Calculated properties

formula; symmetry; system; measured; theory; result
AlB2-type VB2; P6/mmm; -; resistivity 13 μΩ cm, resistivity 13 μΩ cm (295 K, handbook value); DFT-r2SCAN; "ρ_ab (phonon-limited, 300 K) 9.180 μΩ cm; phonon-limited resistivity along the c axis at 300 K 6.422 μΩ cm; electron-phonon coupling strength λ 0.314; electron mean free path at 300 K 9.533 nm"
TaSiC2; P63mc; -; -; DFT-PBEsol; ΔH_f 0.10 eV/atom
wurtzite beryllium monoxide; -; -1% isotropic strain within the (10-10) plane; -; DFT-r2SCAN; "total energy per atom referenced to zero strain 2.451 meV atom⁻¹; mean in-plane stress (negative in compression) -5.286 GPa"
α-germanium(II) telluride; R3m; [0001], [1-100] shear strain component = +1.5%; -; DFT-HSE06; frequency of the lowest Γ-point optical mode (negative values denote imaginary frequencies) 104.8 cm⁻¹